Calculated properties

DFT (r2SCAN) run on AgNaVF₆ in F4̄3m finished: theoretical band gap = 0.00 eV
SCAN+rVV10 run on Ba₃Ag₃AlCd₂Ge₆ in F222 (remark: doubtful: it includes the strain energy of another functional's geometry) finished: formation energy = -0.44 eV/atom
PET-OMat-S (machine-learned potential) run on ZnCN2 in P63/mmc finished: volume = 11.0 Å³/atom; vs experiment: ZnCN2 (I-42d): volume = 13.16 Å³/atom (293 K, diffraction)
RPA@r2SCAN run on ZrAgZn₂ in Fm3̄m finished: formation energy = -0.17 eV/atom